Computed values

- YGa₅AlN₇ (yttrium gallium aluminum nitride) [R3m]: PBEsol electron effective mass 0.33 m0
- Al₄NP₂As [Pmm2]: GFN1-xTB (tight binding) Debye temperature derived from elastic moduli 423.6 K
- RbLaO₂ (rubidium lanthanum oxide) [R3̄m]: PBEsol0 theoretical energy band gap 5.48 eV
- intermetallic NiSn₄ [P3₁21]: SevenNet-l3i5 (machine-learned potential) average volume per atom 23.3 Å³ per atom
- CaCr₂S₄ (calcium chromium sulfide) [P2/m], ++− spin pattern: PBEsol mean nearest-neighbour (NN) spacing 2.427 angstrom
- intermetallic W₃Nb₃Pt₂ [Pmm2]: LDA density of electronic states g(E) within roughly 0.2 eV on either side of the Fermi level 1.169 states/eV per atom
- Pt4Co2PdNi [Amm2]: PET-OMat-S (machine-learned potential) isotropic shear modulus μ (Hill approximation) 59.76 GPa, Young's modulus (Voigt–Reuss–Hill average) 163.1 GPa, Voigt-Reuss-Hill Poisson ratio ν_VRH 0.365, vL (polycrystal) 4.221 km s⁻¹, polycrystalline transverse sound velocity 1.949 km s⁻¹, Debye temperature derived from elastic moduli 271.0 K
- intermetallic TaRh₂Co [Ama2], constrained to the WRh₂Co lattice: r2SCAN density of electronic states g(E) within roughly 0.2 eV on either side of the Fermi level 0.707 states/eV per atom
- intermetallic Ru₃Ir [P3m1]: PBEsol density of electronic states g(E) within roughly 0.4 eV on either side of the Fermi level 0.806 states/eV per atom
- intermetallic NiCo₄Ga₃ [P4/mmm]: PET-OMat-S (machine-learned potential) ΔHf -0.15 eV atom⁻¹
- intermetallic PtCo₇ [P6̄m2]: OFR2 (remark: doubtful: it includes the strain energy of another functional's geometry) ΔHf -0.02 eV atom⁻¹
- intermetallic TiRuPtZn [F4̄3m]: r2SCAN (remark: doubtful: it includes the strain energy of another functional's geometry) ΔHf -0.73 eV atom⁻¹
- 1T-titanium(IV) selenide, under uniaxial strain of -0.75% in the [112̄0] direction: rev-vdW-DF2 average volume per atom 21.3 Å³ per atom [experimental value: unstrained TiSe2 (P-3m1): volume 21.60 Å³/atom (diffraction)]
- Y₂S₂Se [Immm], constrained to the Bi₂S₂Se lattice: PBE0-1/3 theoretical energy band gap 4.25 eV
- intermetallic MgZnIn₂ [R3̄m]: HSE06 (remark: without LO-TO splitting) highest phonon wavenumber at q = 0 (without LO–TO splitting) 239 1/cm
- GdOH [R3̄m]: DD-r²SCANH (remark: doubtful: the k-points may have missed a band edge, or a crossing of bands) theoretical energy band gap 4.35 eV